Simulation summary

GGA-PBEsol run on VNbCB [R3m, rhombohedral] finished: density of states within about 0.2 eV of the Fermi level = 0.472 states/eV per atom, mean Fermi velocity = 3.698 10⁵ m/s, shear modulus (Hill average) = 170.8 GPa, Young's modulus (Hill average) = 425.5 GPa, elastic constant C11 = 494.5 GPa, elastic constant C12 = 164.1 GPa
vdW-DF-cx run on cubic strontium fluoride [Fm-3m, cubic], (110) biaxial strain, ε = +0.75% (remark: doubtful) finished: hole mass (harmonic mean over directions) = 2.140 m_e
GW (G0W0@PBE) run on zinc(II) selenide, under 1 GPa finished: calculated band gap = 2.46 eV [measured: ZnSe (sphalerite, F-43m) at ambient pressure: band gap 2.58 eV (at Γ)]
GW (G0W0@LDA) run on silicon finished: calculated smallest direct gap = 3.183 eV [measured: smallest direct gap 3.48 eV]
r2SCAN+rVV10 run on Ti3AlC [Pm-3m] finished: density of states within about 0.2 eV of the Fermi level = 0.555 states/eV per atom
DFT-LDA run on zincblende SiGe, +1% (001) biaxial strain, out-of-plane dimension fixed finished: calculated smallest direct gap = 1.858 eV
rev-vdW-DF2 run on LuTlSe2 [R-3m] finished: volume = 27.7 Å³ per atom
r²SCAN run on HfMoN [P3m1, trigonal] finished: volume = 13.7 Å³ per atom
DFT-LDA run on cubic rhenium trioxide finished: mean Fermi velocity = 8.987 10⁵ m/s, Drude plasma energy (mean over directions) = 5.892 eV, resistivity times mean free path, ρλ (mean over directions) = 12.95 10⁻¹⁶ Ω m² [measured: plasma energy 5.5 eV]
GGA-PBEsol run on defect chalcopyrite cadmium thiogallate [I-4, tetragonal], under 6 GPa finished: bulk modulus = 68 GPa
HSE run on rhombohedral yttrium oxyfluoride [R-3m, rhombohedral], under 2.5 GPa finished: calculated smallest direct gap = 6.776 eV [measured: YOF (R-3m) at ambient pressure: band gap 7.2 eV (powder)]
GGA-PBEsol run on In2NAs [P-4m2, tetragonal] finished: elastic constant C33 = 103.1 GPa, elastic constant C44 = 33.85 GPa, Poisson's ratio (Hill average) = 0.357, Vickers hardness (empirical estimate) = 3.942 GPa, longitudinal speed of sound in a polycrystal = 4.338 km/s, transverse speed of sound in a polycrystal = 2.043 km/s
r²SCAN run on YRh2Si2 [I4/mmm, tetragonal] finished: energy of formation = -1.20 eV per atom
PW91 run on MgZnO2 [P-4m2, tetragonal], (100) biaxial strain, ε = +1.6% finished: calculated band gap = 1.84 eV [measured: Mg0.5Zn0.5O (alloy): band gap 4.5 eV (film, metastable solid solution)]
r²SCAN run on fluorite-type PtAl2 [Fm-3m], +2.4% biaxial strain in the (110) plane finished: volume = 17.4 Å³ per atom [measured: unstrained PtAl2 (Fm-3m): volume 17.20 Å³/atom (diffraction)]
GGA-PBEsol run on InBAs2 [P-4m2, tetragonal] finished: volume = 20.1 Å³ per atom